Computed values

Task: estimate the Boltzmann equation in PET-MAD, on a structure that the potential relaxed and DFT didn't result for LaBiGeO6 (space group P312) (temperature: 300).
Answer: off-diagonal share of the lattice thermal conductivity at 300 K in an MLIP-based BTE calculation 3.00 %, relative contribution of four-phonon processes to the scattering of heat-carrying modes at 300 K, from the Boltzmann transport equation with a machine-learned potential 7.0 %, κ-weighted median phonon MFP (MLIP, BTE, 300 K) 28.1 nm, κL along a at 300 K (MLIP, BTE) 6.78 W/m·K, phononic thermal conductivity κph parallel to the crystallographic b axis at 300 K from the BTE with a machine learning potential (MLP) 6.78 W/m·K and c-axis lattice thermal conductivity at 300 K from the Boltzmann transport equation with a machine-learned potential 5.72 W/m·K

Task: estimate the Boltzmann equation in PET-MAD, on a structure that the potential relaxed and DFT didn't result for orthorhombic CdAs (cadmium arsenide) (space group No. 61) (temperature: 300).
Answer: off-diagonal share of the lattice thermal conductivity at 300 K in an MLIP-based BTE calculation 9.05 %, relative contribution of four-phonon processes to the scattering of heat-carrying modes at 300 K, from the Boltzmann transport equation with a machine-learned potential 12.0 %, κ-weighted median phonon MFP (MLIP, BTE, 300 K) 40.1 nm, κL along a at 300 K (MLIP, BTE) 1.27 W/m·K, phononic thermal conductivity κph parallel to the crystallographic b axis at 300 K from the BTE with a machine learning potential (MLP) 1.39 W/m·K and c-axis lattice thermal conductivity at 300 K from the Boltzmann transport equation with a machine-learned potential 1.59 W/m·K

Q: What does Boltzmann equation in PET-MAD, on a structure that the potential relaxed and DFT didn't give for tetragonal TiTaIr2SiAs (space group No. 115) (temperature: 300)?
A: The off-diagonal share of the lattice thermal conductivity at 300 K in an MLIP-based BTE calculation is 0.20 %, the relative contribution of four-phonon processes to the scattering of heat-carrying modes at 300 K, from the Boltzmann transport equation with a machine-learned potential is 3.4 %, the κ-weighted median phonon MFP (MLIP, BTE, 300 K) is 96.7 nm, the κL along a at 300 K (MLIP, BTE) is 20.04 W/m·K, the phononic thermal conductivity κph parallel to the crystallographic b axis at 300 K from the BTE with a machine learning potential (MLP) is 20.04 W/m·K and the c-axis lattice thermal conductivity at 300 K from the Boltzmann transport equation with a machine-learned potential is 14.08 W/m·K.

Q: What does Boltzmann equation in PET-MAD, on a structure that the potential relaxed and DFT didn't give for cubic aluminum antimonide (space group No. 216) (temperature: 300)?
A: The off-diagonal share of the lattice thermal conductivity at 300 K in an MLIP-based BTE calculation is 1.07 %, the relative contribution of four-phonon processes to the scattering of heat-carrying modes at 300 K, from the Boltzmann transport equation with a machine-learned potential is 25.7 %, the κ-weighted median phonon MFP (MLIP, BTE, 300 K) is 309.5 nm, the κL along a at 300 K (MLIP, BTE) is 43.99 W/m·K, the phononic thermal conductivity κph parallel to the crystallographic b axis at 300 K from the BTE with a machine learning potential (MLP) is 43.99 W/m·K and the c-axis lattice thermal conductivity at 300 K from the Boltzmann transport equation with a machine-learned potential is 43.99 W/m·K.
Experiment gives AlSb (F-43m) a thermal conductivity of 0.56 W/(cm K), or 56 W/(m K) (zincblende, polycrystal, 300 K, large grain) and a thermal conductivity of 0.6 W/(cm K) (298 K, lattice part).

Task: estimate the Boltzmann equation in PET-OMat, on a structure that the potential relaxed and DFT didn't result for tetragonal SrThAs2 (strontium thorium arsenide) (space group No. 141) (temperature: 300, grain: 50).
Answer: off-diagonal share of the lattice thermal conductivity at 300 K in an MLIP-based BTE calculation 3.77 %, relative contribution of four-phonon processes to the scattering of heat-carrying modes at 300 K, from the Boltzmann transport equation with a machine-learned potential 11.2 %, κ-weighted median phonon MFP (MLIP, BTE, 300 K) 27.0 nm, κL along a at 300 K (MLIP, BTE) 7.50 W/m·K, phononic thermal conductivity κph parallel to the crystallographic b axis at 300 K from the BTE with a machine learning potential (MLP) 7.50 W/m·K and c-axis lattice thermal conductivity at 300 K from the Boltzmann transport equation with a machine-learned potential 4.11 W/m·K

Task: estimate the Boltzmann equation in PET-MAD, on a structure that the potential relaxed and DFT didn't result for orthorhombic ZnAlAsSe (space group No. 25) (temperature: 300, grain: 20).
Answer: off-diagonal share of the lattice thermal conductivity at 300 K in an MLIP-based BTE calculation 0.24 %, relative contribution of four-phonon processes to the scattering of heat-carrying modes at 300 K, from the Boltzmann transport equation with a machine-learned potential 10.2 %, κ-weighted median phonon MFP (MLIP, BTE, 300 K) 212.3 nm, κL along a at 300 K (MLIP, BTE) 17.48 W/m·K, phononic thermal conductivity κph parallel to the crystallographic b axis at 300 K from the BTE with a machine learning potential (MLP) 21.53 W/m·K and c-axis lattice thermal conductivity at 300 K from the Boltzmann transport equation with a machine-learned potential 14.66 W/m·K

Q: What does Boltzmann equation in PET-MAD, on a structure that the potential relaxed and DFT didn't give for tetragonal MoGaGe2 (molybdenum gallium germanide) (space group No. 136) (temperature: 300)?
A: The off-diagonal share of the lattice thermal conductivity at 300 K in an MLIP-based BTE calculation is 7.69 %, the relative contribution of four-phonon processes to the scattering of heat-carrying modes at 300 K, from the Boltzmann transport equation with a machine-learned potential is 6.0 %, the κ-weighted median phonon MFP (MLIP, BTE, 300 K) is 23.6 nm, the κL along a at 300 K (MLIP, BTE) is 4.29 W/m·K, the phononic thermal conductivity κph parallel to the crystallographic b axis at 300 K from the BTE with a machine learning potential (MLP) is 4.29 W/m·K and the c-axis lattice thermal conductivity at 300 K from the Boltzmann transport equation with a machine-learned potential is 3.96 W/m·K.

Q: What does Boltzmann equation in PET-OMat, on a structure that the potential relaxed and DFT didn't give for monoclinic samarium disulfide (space group No. 14) (temperature: 300)?
A: The off-diagonal share of the lattice thermal conductivity at 300 K in an MLIP-based BTE calculation is 5.25 %, the relative contribution of four-phonon processes to the scattering of heat-carrying modes at 300 K, from the Boltzmann transport equation with a machine-learned potential is 5.5 %, the κ-weighted median phonon MFP (MLIP, BTE, 300 K) is 17.8 nm, the κL along a at 300 K (MLIP, BTE) is 2.41 W/m·K, the phononic thermal conductivity κph parallel to the crystallographic b axis at 300 K from the BTE with a machine learning potential (MLP) is 2.95 W/m·K and the c-axis lattice thermal conductivity at 300 K from the Boltzmann transport equation with a machine-learned potential is 2.71 W/m·K.

Q: What does Boltzmann equation in PET-OMat, on a structure that the potential relaxed and DFT didn't give for tetragonal Na2BaCoO4 (sodium barium cobalt oxide) (space group No. 121) (temperature: 300)?
A: The off-diagonal share of the lattice thermal conductivity at 300 K in an MLIP-based BTE calculation is 25.00 %, the relative contribution of four-phonon processes to the scattering of heat-carrying modes at 300 K, from the Boltzmann transport equation with a machine-learned potential is 16.0 %, the κ-weighted median phonon MFP (MLIP, BTE, 300 K) is 3.6 nm, the κL along a at 300 K (MLIP, BTE) is 1.64 W/m·K, the phononic thermal conductivity κph parallel to the crystallographic b axis at 300 K from the BTE with a machine learning potential (MLP) is 1.64 W/m·K and the c-axis lattice thermal conductivity at 300 K from the Boltzmann transport equation with a machine-learned potential is 1.10 W/m·K.

Q: What does Boltzmann equation in PET-MAD, on a structure that the potential relaxed and DFT didn't give for KSbO3 (space group R-3) (temperature: 300)?
A: The off-diagonal share of the lattice thermal conductivity at 300 K in an MLIP-based BTE calculation is 3.57 %, the relative contribution of four-phonon processes to the scattering of heat-carrying modes at 300 K, from the Boltzmann transport equation with a machine-learned potential is 4.1 %, the κ-weighted median phonon MFP (MLIP, BTE, 300 K) is 33.6 nm, the κL along a at 300 K (MLIP, BTE) is 7.54 W/m·K, the phononic thermal conductivity κph parallel to the crystallographic b axis at 300 K from the BTE with a machine learning potential (MLP) is 7.54 W/m·K and the c-axis lattice thermal conductivity at 300 K from the Boltzmann transport equation with a machine-learned potential is 3.16 W/m·K.

Task: estimate the Boltzmann equation in PET-MAD, on a structure that the potential relaxed and DFT didn't result for rhombohedral Co4Sn3Ge3Te6 (space group No. 148) (temperature: 300).
Answer: off-diagonal share of the lattice thermal conductivity at 300 K in an MLIP-based BTE calculation 6.33 %, relative contribution of four-phonon processes to the scattering of heat-carrying modes at 300 K, from the Boltzmann transport equation with a machine-learned potential 4.8 %, κ-weighted median phonon MFP (MLIP, BTE, 300 K) 80.2 nm, κL along a at 300 K (MLIP, BTE) 2.80 W/m·K, phononic thermal conductivity κph parallel to the crystallographic b axis at 300 K from the BTE with a machine learning potential (MLP) 2.80 W/m·K and c-axis lattice thermal conductivity at 300 K from the Boltzmann transport equation with a machine-learned potential 3.38 W/m·K

Q: What does Boltzmann equation in PET-MAD, on a structure that the potential relaxed and DFT didn't give for monoclinic SrThAsP (space group No. 14) (temperature: 300, grain: 50)?
A: The off-diagonal share of the lattice thermal conductivity at 300 K in an MLIP-based BTE calculation is 4.01 %, the relative contribution of four-phonon processes to the scattering of heat-carrying modes at 300 K, from the Boltzmann transport equation with a machine-learned potential is 7.0 %, the κ-weighted median phonon MFP (MLIP, BTE, 300 K) is 51.1 nm, the κL along a at 300 K (MLIP, BTE) is 4.20 W/m·K, the phononic thermal conductivity κph parallel to the crystallographic b axis at 300 K from the BTE with a machine learning potential (MLP) is 4.67 W/m·K and the c-axis lattice thermal conductivity at 300 K from the Boltzmann transport equation with a machine-learned potential is 4.31 W/m·K.

Q: What does Boltzmann equation in PET-MAD, on a structure that the potential relaxed and DFT didn't give for NaTiWFe2AsTe2 (space group P3m1) (temperature: 300)?
A: The off-diagonal share of the lattice thermal conductivity at 300 K in an MLIP-based BTE calculation is 2.27 %, the relative contribution of four-phonon processes to the scattering of heat-carrying modes at 300 K, from the Boltzmann transport equation with a machine-learned potential is 5.8 %, the κ-weighted median phonon MFP (MLIP, BTE, 300 K) is 23.3 nm, the κL along a at 300 K (MLIP, BTE) is 6.11 W/m·K, the phononic thermal conductivity κph parallel to the crystallographic b axis at 300 K from the BTE with a machine learning potential (MLP) is 6.11 W/m·K and the c-axis lattice thermal conductivity at 300 K from the Boltzmann transport equation with a machine-learned potential is 0.90 W/m·K.

Task: estimate the Boltzmann equation in PET-MAD, on a structure that the potential relaxed and DFT didn't result for orthorhombic ScAlTiO5 (scandium aluminum titanium oxide) (space group No. 62) (temperature: 300).
Answer: off-diagonal share of the lattice thermal conductivity at 300 K in an MLIP-based BTE calculation 11.00 %, relative contribution of four-phonon processes to the scattering of heat-carrying modes at 300 K, from the Boltzmann transport equation with a machine-learned potential 7.0 %, κ-weighted median phonon MFP (MLIP, BTE, 300 K) 38.2 nm, κL along a at 300 K (MLIP, BTE) 7.54 W/m·K, phononic thermal conductivity κph parallel to the crystallographic b axis at 300 K from the BTE with a machine learning potential (MLP) 9.60 W/m·K and c-axis lattice thermal conductivity at 300 K from the Boltzmann transport equation with a machine-learned potential 7.38 W/m·K

Q: What does Boltzmann equation in PET-OMat, on a structure that the potential relaxed and DFT didn't give for orthorhombic EuTa2WS6 (europium tantalum tungsten sulfide) (space group No. 38) (temperature: 300)?
A: The off-diagonal share of the lattice thermal conductivity at 300 K in an MLIP-based BTE calculation is 1.47 %, the relative contribution of four-phonon processes to the scattering of heat-carrying modes at 300 K, from the Boltzmann transport equation with a machine-learned potential is 8.9 %, the κ-weighted median phonon MFP (MLIP, BTE, 300 K) is 33.8 nm, the κL along a at 300 K (MLIP, BTE) is 1.90 W/m·K, the phononic thermal conductivity κph parallel to the crystallographic b axis at 300 K from the BTE with a machine learning potential (MLP) is 7.48 W/m·K and the c-axis lattice thermal conductivity at 300 K from the Boltzmann transport equation with a machine-learned potential is 9.12 W/m·K.

Task: estimate the Boltzmann equation in PET-MAD, on a structure that the potential relaxed and DFT didn't result for orthorhombic CdAsP (space group No. 24) (temperature: 300).
Answer: off-diagonal share of the lattice thermal conductivity at 300 K in an MLIP-based BTE calculation 2.01 %, relative contribution of four-phonon processes to the scattering of heat-carrying modes at 300 K, from the Boltzmann transport equation with a machine-learned potential 7.5 %, κ-weighted median phonon MFP (MLIP, BTE, 300 K) 49.1 nm, κL along a at 300 K (MLIP, BTE) 2.72 W/m·K, phononic thermal conductivity κph parallel to the crystallographic b axis at 300 K from the BTE with a machine learning potential (MLP) 3.17 W/m·K and c-axis lattice thermal conductivity at 300 K from the Boltzmann transport equation with a machine-learned potential 4.85 W/m·K

Task: estimate the Boltzmann equation in PET-MAD, on a structure that the potential relaxed and DFT didn't result for cubic magnesium gallate (space group No. 227) (temperature: 300).
Answer: off-diagonal share of the lattice thermal conductivity at 300 K in an MLIP-based BTE calculation 4.47 %, relative contribution of four-phonon processes to the scattering of heat-carrying modes at 300 K, from the Boltzmann transport equation with a machine-learned potential 3.0 %, κ-weighted median phonon MFP (MLIP, BTE, 300 K) 104.1 nm, κL along a at 300 K (MLIP, BTE) 20.77 W/m·K, phononic thermal conductivity κph parallel to the crystallographic b axis at 300 K from the BTE with a machine learning potential (MLP) 20.77 W/m·K and c-axis lattice thermal conductivity at 300 K from the Boltzmann transport equation with a machine-learned potential 20.77 W/m·K
Experiment gives MgGa2O4 (Fd-3m) a thermal conductivity of 16.26 W/(m K) (spinel, single crystal, 298 K).

Task: estimate the Boltzmann equation in PET-MAD, on a structure that the potential relaxed and DFT didn't result for hexagonal YAuO2 (yttrium gold oxide) (space group No. 194) (temperature: 300).
Answer: off-diagonal share of the lattice thermal conductivity at 300 K in an MLIP-based BTE calculation 0.96 %, relative contribution of four-phonon processes to the scattering of heat-carrying modes at 300 K, from the Boltzmann transport equation with a machine-learned potential 7.3 %, κ-weighted median phonon MFP (MLIP, BTE, 300 K) 70.1 nm, κL along a at 300 K (MLIP, BTE) 12.63 W/m·K, phononic thermal conductivity κph parallel to the crystallographic b axis at 300 K from the BTE with a machine learning potential (MLP) 12.63 W/m·K and c-axis lattice thermal conductivity at 300 K from the Boltzmann transport equation with a machine-learned potential 18.50 W/m·K

Task: estimate the Boltzmann equation in PET-MAD, on a structure that the potential relaxed and DFT didn't result for tetragonal Y2Pt2O5 (yttrium platinum oxide) (space group No. 84) (temperature: 300, grain: 50).
Answer: off-diagonal share of the lattice thermal conductivity at 300 K in an MLIP-based BTE calculation 4.98 %, relative contribution of four-phonon processes to the scattering of heat-carrying modes at 300 K, from the Boltzmann transport equation with a machine-learned potential 8.7 %, κ-weighted median phonon MFP (MLIP, BTE, 300 K) 33.4 nm, κL along a at 300 K (MLIP, BTE) 5.11 W/m·K, phononic thermal conductivity κph parallel to the crystallographic b axis at 300 K from the BTE with a machine learning potential (MLP) 5.11 W/m·K and c-axis lattice thermal conductivity at 300 K from the Boltzmann transport equation with a machine-learned potential 7.56 W/m·K

Task: estimate the Boltzmann equation in PET-MAD, on a structure that the potential relaxed and DFT didn't result for MgBeTe2 (space group I-42d) (temperature: 300).
Answer: off-diagonal share of the lattice thermal conductivity at 300 K in an MLIP-based BTE calculation 0.77 %, relative contribution of four-phonon processes to the scattering of heat-carrying modes at 300 K, from the Boltzmann transport equation with a machine-learned potential 14.0 %, κ-weighted median phonon MFP (MLIP, BTE, 300 K) 111.0 nm, κL along a at 300 K (MLIP, BTE) 18.04 W/m·K, phononic thermal conductivity κph parallel to the crystallographic b axis at 300 K from the BTE with a machine learning potential (MLP) 18.04 W/m·K and c-axis lattice thermal conductivity at 300 K from the Boltzmann transport equation with a machine-learned potential 15.71 W/m·K

Q: What does Boltzmann equation in PET-MAD, on a structure that the potential relaxed and DFT didn't give for β-lutetium pyrosilicate (temperature: 300)?
A: The off-diagonal share of the lattice thermal conductivity at 300 K in an MLIP-based BTE calculation is 2.86 %, the relative contribution of four-phonon processes to the scattering of heat-carrying modes at 300 K, from the Boltzmann transport equation with a machine-learned potential is 12.3 %, the κ-weighted median phonon MFP (MLIP, BTE, 300 K) is 55.9 nm, the κL along a at 300 K (MLIP, BTE) is 8.36 W/m·K, the phononic thermal conductivity κph parallel to the crystallographic b axis at 300 K from the BTE with a machine learning potential (MLP) is 5.86 W/m·K and the c-axis lattice thermal conductivity at 300 K from the Boltzmann transport equation with a machine-learned potential is 7.75 W/m·K.
Experiment gives Lu2Si2O7 (C2/m) a thermal conductivity of 8.7 W/(m K) (polycrystal, 295 K, steady-state thermoreflectance).

Q: What does Boltzmann equation in PET-MAD, on a structure that the potential relaxed and DFT didn't give for cubic ThRu4As12 (thorium ruthenium arsenide) (space group No. 204) (temperature: 300, grain: 50)?
A: The off-diagonal share of the lattice thermal conductivity at 300 K in an MLIP-based BTE calculation is 6.87 %, the relative contribution of four-phonon processes to the scattering of heat-carrying modes at 300 K, from the Boltzmann transport equation with a machine-learned potential is 7.7 %, the κ-weighted median phonon MFP (MLIP, BTE, 300 K) is 18.9 nm, the κL along a at 300 K (MLIP, BTE) is 3.59 W/m·K, the phononic thermal conductivity κph parallel to the crystallographic b axis at 300 K from the BTE with a machine learning potential (MLP) is 3.59 W/m·K and the c-axis lattice thermal conductivity at 300 K from the Boltzmann transport equation with a machine-learned potential is 3.59 W/m·K.

Q: What does Boltzmann equation in PET-MAD, on a structure that the potential relaxed and DFT didn't give for hexagonal scandium aluminate (space group No. 194) (temperature: 300)?
A: The off-diagonal share of the lattice thermal conductivity at 300 K in an MLIP-based BTE calculation is 2.28 %, the relative contribution of four-phonon processes to the scattering of heat-carrying modes at 300 K, from the Boltzmann transport equation with a machine-learned potential is 4.0 %, the κ-weighted median phonon MFP (MLIP, BTE, 300 K) is 29.9 nm, the κL along a at 300 K (MLIP, BTE) is 25.16 W/m·K, the phononic thermal conductivity κph parallel to the crystallographic b axis at 300 K from the BTE with a machine learning potential (MLP) is 25.16 W/m·K and the c-axis lattice thermal conductivity at 300 K from the Boltzmann transport equation with a machine-learned potential is 15.99 W/m·K.

Q: What does Boltzmann equation in PET-MAD, on a structure that the potential relaxed and DFT didn't give for BaFe3NiAs12 (space group R-3) (temperature: 300, grain: 50)?
A: The off-diagonal share of the lattice thermal conductivity at 300 K in an MLIP-based BTE calculation is 2.25 %, the relative contribution of four-phonon processes to the scattering of heat-carrying modes at 300 K, from the Boltzmann transport equation with a machine-learned potential is 3.2 %, the κ-weighted median phonon MFP (MLIP, BTE, 300 K) is 99.3 nm, the κL along a at 300 K (MLIP, BTE) is 10.61 W/m·K, the phononic thermal conductivity κph parallel to the crystallographic b axis at 300 K from the BTE with a machine learning potential (MLP) is 10.61 W/m·K and the c-axis lattice thermal conductivity at 300 K from the Boltzmann transport equation with a machine-learned potential is 11.31 W/m·K.

Q: What does Boltzmann equation in PET-MAD, on a structure that the potential relaxed and DFT didn't give for AuAlSn2As4 (space group I-4) (temperature: 300)?
A: The off-diagonal share of the lattice thermal conductivity at 300 K in an MLIP-based BTE calculation is 5.38 %, the relative contribution of four-phonon processes to the scattering of heat-carrying modes at 300 K, from the Boltzmann transport equation with a machine-learned potential is 16.7 %, the κ-weighted median phonon MFP (MLIP, BTE, 300 K) is 24.3 nm, the κL along a at 300 K (MLIP, BTE) is 1.87 W/m·K, the phononic thermal conductivity κph parallel to the crystallographic b axis at 300 K from the BTE with a machine learning potential (MLP) is 1.87 W/m·K and the c-axis lattice thermal conductivity at 300 K from the Boltzmann transport equation with a machine-learned potential is 1.42 W/m·K.

Task: estimate the Boltzmann equation in PET-OMat, on a structure that the potential relaxed and DFT didn't result for CeHf7O16 (space group P2) (temperature: 300).
Answer: off-diagonal share of the lattice thermal conductivity at 300 K in an MLIP-based BTE calculation 9.43 %, relative contribution of four-phonon processes to the scattering of heat-carrying modes at 300 K, from the Boltzmann transport equation with a machine-learned potential 3.4 %, κ-weighted median phonon MFP (MLIP, BTE, 300 K) 33.9 nm, κL along a at 300 K (MLIP, BTE) 6.44 W/m·K, phononic thermal conductivity κph parallel to the crystallographic b axis at 300 K from the BTE with a machine learning potential (MLP) 4.59 W/m·K and c-axis lattice thermal conductivity at 300 K from the Boltzmann transport equation with a machine-learned potential 6.61 W/m·K

Task: estimate the Boltzmann equation in PET-MAD, on a structure that the potential relaxed and DFT didn't result for Zn2AuScO4 (space group P-3m1) (temperature: 300).
Answer: off-diagonal share of the lattice thermal conductivity at 300 K in an MLIP-based BTE calculation 1.13 %, relative contribution of four-phonon processes to the scattering of heat-carrying modes at 300 K, from the Boltzmann transport equation with a machine-learned potential 9.0 %, κ-weighted median phonon MFP (MLIP, BTE, 300 K) 40.1 nm, κL along a at 300 K (MLIP, BTE) 18.33 W/m·K, phononic thermal conductivity κph parallel to the crystallographic b axis at 300 K from the BTE with a machine learning potential (MLP) 18.33 W/m·K and c-axis lattice thermal conductivity at 300 K from the Boltzmann transport equation with a machine-learned potential 8.17 W/m·K

Q: What does Boltzmann equation in PET-MAD, on a structure that the potential relaxed and DFT didn't give for rhombohedral GaGe2Si4As (space group No. 160) (temperature: 300)?
A: The off-diagonal share of the lattice thermal conductivity at 300 K in an MLIP-based BTE calculation is 0.22 %, the relative contribution of four-phonon processes to the scattering of heat-carrying modes at 300 K, from the Boltzmann transport equation with a machine-learned potential is 9.4 %, the κ-weighted median phonon MFP (MLIP, BTE, 300 K) is 294.7 nm, the κL along a at 300 K (MLIP, BTE) is 59.90 W/m·K, the phononic thermal conductivity κph parallel to the crystallographic b axis at 300 K from the BTE with a machine learning potential (MLP) is 59.90 W/m·K and the c-axis lattice thermal conductivity at 300 K from the Boltzmann transport equation with a machine-learned potential is 32.05 W/m·K.

Q: What does Boltzmann equation in PET-OMat, on a structure that the potential relaxed and DFT didn't give for monoclinic Ni8CSe3O12F8 (space group No. 6) (temperature: 300)?
A: The off-diagonal share of the lattice thermal conductivity at 300 K in an MLIP-based BTE calculation is 10.28 %, the relative contribution of four-phonon processes to the scattering of heat-carrying modes at 300 K, from the Boltzmann transport equation with a machine-learned potential is 4.6 %, the κ-weighted median phonon MFP (MLIP, BTE, 300 K) is 33.7 nm, the κL along a at 300 K (MLIP, BTE) is 4.49 W/m·K, the phononic thermal conductivity κph parallel to the crystallographic b axis at 300 K from the BTE with a machine learning potential (MLP) is 3.80 W/m·K and the c-axis lattice thermal conductivity at 300 K from the Boltzmann transport equation with a machine-learned potential is 4.19 W/m·K.

Q: What does Boltzmann equation in PET-MAD, on a structure that the potential relaxed and DFT didn't give for monoclinic Mo2O4(P2O7) (space group No. 7) (temperature: 300)?
A: The off-diagonal share of the lattice thermal conductivity at 300 K in an MLIP-based BTE calculation is 27.29 %, the relative contribution of four-phonon processes to the scattering of heat-carrying modes at 300 K, from the Boltzmann transport equation with a machine-learned potential is 24.0 %, the κ-weighted median phonon MFP (MLIP, BTE, 300 K) is 3.5 nm, the κL along a at 300 K (MLIP, BTE) is 2.28 W/m·K, the phononic thermal conductivity κph parallel to the crystallographic b axis at 300 K from the BTE with a machine learning potential (MLP) is 1.26 W/m·K and the c-axis lattice thermal conductivity at 300 K from the Boltzmann transport equation with a machine-learned potential is 1.11 W/m·K.

Q: What does Boltzmann equation in PET-MAD, on a structure that the potential relaxed and DFT didn't give for rhombohedral CdInPS (space group No. 160) (temperature: 300)?
A: The off-diagonal share of the lattice thermal conductivity at 300 K in an MLIP-based BTE calculation is 0.42 %, the relative contribution of four-phonon processes to the scattering of heat-carrying modes at 300 K, from the Boltzmann transport equation with a machine-learned potential is 25.5 %, the κ-weighted median phonon MFP (MLIP, BTE, 300 K) is 168.1 nm, the κL along a at 300 K (MLIP, BTE) is 16.67 W/m·K, the phononic thermal conductivity κph parallel to the crystallographic b axis at 300 K from the BTE with a machine learning potential (MLP) is 16.67 W/m·K and the c-axis lattice thermal conductivity at 300 K from the Boltzmann transport equation with a machine-learned potential is 16.45 W/m·K.

Task: estimate the Boltzmann equation in PET-MAD, on a structure that the potential relaxed and DFT didn't result for tetragonal platinum(II) sulfide (space group No. 131) (temperature: 300).
Answer: off-diagonal share of the lattice thermal conductivity at 300 K in an MLIP-based BTE calculation 0.00 %, relative contribution of four-phonon processes to the scattering of heat-carrying modes at 300 K, from the Boltzmann transport equation with a machine-learned potential 11.0 %, κ-weighted median phonon MFP (MLIP, BTE, 300 K) 155.7 nm, κL along a at 300 K (MLIP, BTE) 62.73 W/m·K, phononic thermal conductivity κph parallel to the crystallographic b axis at 300 K from the BTE with a machine learning potential (MLP) 62.73 W/m·K and c-axis lattice thermal conductivity at 300 K from the Boltzmann transport equation with a machine-learned potential 54.39 W/m·K